Computed values

* wurtzite cadmium(II) sulfide, bromine-for-sulfur substitution (Br_{S}), 1 in 18: DFT (LDA) theoretical largest spacing between adjacent energy levels near the Fermi level 0.755 eV, theoretical energy gap between occupied and unoccupied states 0.000 eV; vs experiment: undoped CdS (P63mc): band gap = 2.42 eV
* AlBN2 (space group R3m, rhombohedral): DFT-r2SCAN V/N 8.2 Å³ per atom
* Mg5Pb (space group P-62m, hexagonal), (10-10) surface plane, 19.3 Å film: DFT (LDA) (remark: doubtful: it includes the strain energy of another functional's geometry) E_surf 0.82 J/m^2
* barium dichloride (BaCl2) (space group Pnma, orthorhombic): DFT (LDA) a-axis length 7.630 Å, b lattice parameter 4.589 Å, unit-cell parameter c 9.221 Å, density ρ 4.284 g cm⁻³, mean nearest-neighbour distance 3.043 Å, mean separation ⟨d⟩ between chlorine and its 12 closest neighbors 3.433 Å; vs experiment: a = 7.865, b = 4.731, c = 9.421 Å (quoted from Brackett et al., on the paper's own axes), density = 3.888 g/cm³ (orthorhombic C23)